Within DFT-LDA, KHF2 (I4/mcm, #140) is found to have a static εr of 5.2. As measured, KCl (Fm-3m) has a static permittivity of 4.85. CsCl-type KCl was studied in DFT (PBEsol), where its static εr equals 7.8. Within DFT (PBE), GaAgCs2Cl6 (P-3m1, #164) is found to have a static εr of 7.7. ScNaRbCsF6 (F-43m, #216) was studied in DFT (PBEsol), where its static εr equals 8.9.